Simulation summary

With r2SCAN meta-GGA, we obtain for Li5AsO5 (space group C2/m) a density of 3.32 g/cm³, an energy above competing phases of 102 meV/atom and a cohesive energy of 4.23 eV/atom. Calculations on ZnSe2C2N2 (space group P4_12_12, No. 92) with r2SCAN meta-GGA yield a computed band gap of 4.18 eV. Calculations on GeAsSe (space group Amm2, No. 38) with r2SCAN+rVV10 (remark: without LO-TO splitting) yield a highest zone-center phonon frequency of 325 cm⁻¹. With r2SCAN+rVV10, we obtain for CaLi2TeI2 (space group I4/mmm, No. 139) a volume of 29.1 Å³ per atom. With G0W0 with the Bethe-Salpeter equation (from r2SCAN), we obtain for ThLi2N2 (space group P-3m1, No. 164) (remark: estimated for the indirect exciton, with the direct one at 3.46 eV) a computed optical gap by G0W0 and the Bethe-Salpeter equation of 3.19 eV. Calculations on MgKP (space group P4/nmm, No. 129) with r2SCAN meta-GGA yield a volume of 24.9 Å³ per atom. With r2SCAN+rVV10, we obtain for Li2ICl (space group Fd-3m) a formation energy of -1.69 eV per atom. With DFT (PBEsol), we obtain for VCu2LiSe4 (space group P-42m, No. 111) a mean width of the phonons, as a share of their frequency, at 300 K by the Boltzmann equation in PBEsol of 2.0 %, a lattice thermal conductivity in PBEsol at 300 K in the worst direction of 2.65 W/(m K), a ratio of the lattice thermal conductivity in PBEsol at 300 K in the best direction to that in the worst of 2.7, a lattice thermal conductivity in its best direction at 300 K by the Boltzmann equation in PBEsol of 7.20 W/(m K), a free path beyond which half of the heat is carried at 300 K by the Boltzmann equation in PBEsol of 71.5 nm and a mean lattice thermal conductivity with one isotope of each element at 300 K by the Boltzmann equation in PBEsol of 5.78 W/(m K). With r2SCAN meta-GGA, we obtain for In2AuZr (space group P4/mmm, No. 123) a formation energy of -0.45 eV per atom. Calculations on HfBaSeS2 (space group Pnma, No. 62) with r2SCAN meta-GGA yield an electron mass in the lightest direction of 0.23 mₑ, an electron mass in the heaviest direction of 0.51 mₑ, a density-of-states mass of the electrons of 0.40 mₑ, an electrons' distance to the next band at their edge of 0.12 eV, an electrons' least distance to the next band, among the states near their edge of 0.09 eV and a distance from the electrons' edge to the other spin's of 0.00 eV. With r2SCAN+rVV10, we obtain for GaLiH4 (space group I-4, No. 82) a shear modulus of 2.3 GPa and a Young's modulus of 6.2 GPa. Calculations on Cd3SbI3 (space group Pm, No. 6) with r2SCAN+rVV10 yield a density of 5.01 g/cm³, an energy above competing phases of 35 meV/atom and a cohesive energy of 2.04 eV/atom. With r2SCAN, from the optical spectrum, we obtain for Heusler Pd2HfSn (space group Fm-3m) a plasma energy of the free electrons of 4.34 eV. With r2SCAN+rVV10, we obtain for vacancy-ordered double perovskite Cs2TeCl6 a computed least direct gap of 2.98 eV. Experiment gives H2O (ice Ih (hexagonal), P63/mmc) a density of 0.92 g/cm³. Experiment gives H2O (ice, P63/mmc) a cohesive energy of 977.22 kJ/mol, or 3.3761 eV per atom (270 K, enthalpy of atomisation from thermochemical data). Calculations on H2O (space group P4_2nm, No. 102) with r2SCAN+rVV10 yield a density of 1.64 g/cm³, an energy above competing phases of 6 meV/atom and a cohesive energy of 3.57 eV/atom. With r2SCAN meta-GGA, we obtain for BaBr2Cl4 (space group I422, No. 97) a formation energy of -1.22 eV per atom. Calculations on Pb2SeI2 (space group R-3m, No. 166) with r2SCAN+rVV10 yield a density of 6.80 g/cm³, an energy above competing phases of 7 meV/atom and a cohesive energy of 3.06 eV/atom. Calculations on hieratite (K2SiF6) with r2SCAN+rVV10 yield a lowest optical vibration at Γ of 85 cm⁻¹ and a highest vibration at Γ, with the longitudinal shift of 811 cm⁻¹. Calculations on VCoB (space group Pnma) with DFT (PBEsol) yield a net magnetic moment of 0.00 μB per atom. With r2SCAN meta-GGA, we obtain for K3BiOSe3 (space group R3m) a formation energy of -1.06 eV per atom. When TeI (C2/m) is measured, the volume is 37.97 Å³/atom (diffraction). With r2SCAN+rVV10, we obtain for TeI (space group C2/m) a volume of 40.2 Å³ per atom. Calculations on KNa2B3O6 (space group Cc) (no spin) with r2SCAN meta-GGA yield a density of 2.46 g/cm³ and a cohesive energy of 5.65 eV/atom. Calculations on Ca3AsCl3 (space group I4_132, No. 214) with HSE06 hybrid DFT yield a computed band gap of 2.69 eV. With Boltzmann equation in r2SCAN, we obtain for NaReN2 (space group P-6m2) (temperature: 300) a mean lattice thermal conductivity at 300 K by the Boltzmann equation in r2SCAN of 71.03 W/(m K) and a share of the lattice thermal conductivity that is tunnelling between modes at 300 K by the Boltzmann equation in r2SCAN of 0.0 %.